## cubic Cu$_2$Se [Fm$\bar{3}$m]
PET-OMat-S (machine-learned potential) results
volume per atom: 16.5 Å³ per atom
expt.: Cu2Se (F-43m): volume 16.60 Å³/atom (diffraction)

## ordered MgScAl$_{0.5}$Ga$_{0.5}$O$_4$ [Pm]
DFT-LDA results
volume per atom: 10.7 Å³ per atom

## wurtzite GaP [P63mc], +2% biaxial strain in the (0001) plane
GGA-PBEsol results
volume per atom: 21.2 Å³ per atom
expt.: unstrained GaP (F-43m): volume 20.24 Å³/atom (diffraction)

## Li1 Na2 O4 Sb1 [P$\bar{6}$m2], -0.5% (0001) biaxial strain
GGA-PBE results
volume per atom: 13.5 Å³ per atom